DFT results

Calculations on MnFe (space group Pm-3m) with MS2 yield a net magnetization of 1.55 μB per atom.
With r2SCAN meta-GGA, we obtain for Na2CdCrF7 (space group Ima2) a net magnetization of 0.27 μB per atom.
Calculations on rhodochrosite (manganese(II) carbonate) with SCAN yield a net magnetization of 0.00 μB per atom.
With r2SCAN meta-GGA, we obtain for CsCl-type cobalt monosilicide (space group Pm-3m) (biaxially strained by +3.6% in the (111) plane) a net magnetization of 0.47 μB per atom.
With WC, we obtain for HoB2 (space group P6/mmm) (+2% biaxial strain in the (0001) plane, other dimensions held) a net magnetization of 1.27 μB per atom. Experimentally, unstrained HoB2 (P6/mmm) has a saturation moment per atom of 3.003 μB (single crystal, 2 K, SQUID magnetization at 5 T along the easy axis).
Calculations on WCrO6 (space group P4/mmm) (biaxially strained by -1% in the (001) plane) with PBEsol+U yield a net magnetization of 0.02 μB per atom.
Calculations on MgCoF4 (space group Cmmm) with revTPSS yield a net magnetization of 0.50 μB per atom.
With GGA-PBEsol, we obtain for LiSbCr4O8 (space group Imm2) a net magnetization of 0.00 μB per atom.
Calculations on iron orthoniobate (space group Cmmm) (collinear AFM, moments changing sign from one (110) plane to the next) with GGA-PBEsol yield a net magnetization of 0.00 μB per atom.
Calculations on MnFe2 (space group Fmmm) (biaxially strained by +1.6% in the (010) plane) with GGA-PBE yield a net magnetization of 1.70 μB per atom.
Calculations on NiCu9 (space group P-6m2) (+2% uniaxial strain parallel to [11-20]) with GGA-PBEsol yield a net magnetization of 0.00 μB per atom.
Calculations on PtNi (space group P4/nmm) with r2SCAN meta-GGA yield a net magnetization of 0.52 μB per atom. Experiment gives Ni0.5Pt0.5 (alloy, Fm-3m) a saturation moment per atom of 0.22 μB (average moment per atom).
Calculations on Co2AuBi (space group P21) (at 4 GPa) with GGA-PBEsol yield a net magnetization of 0.70 μB per atom.
With GGA-PBEsol, we obtain for Fe4CoPt2Ni (space group Amm2) (+1.8% shear strain between [001] and [010]) a net magnetization of 1.68 μB per atom.
Calculations on cubic ferroferric oxide with r2SCAN meta-GGA (remark: not the ground state) yield a net magnetization of 2.00 μB per atom. In experiments on it, the saturation moment per atom is 0.586 μB (magnetite, 0 K).
With GGA-PBE, we obtain for MnPtGeSi (space group P2_1) a net magnetization of 0.33 μB per atom.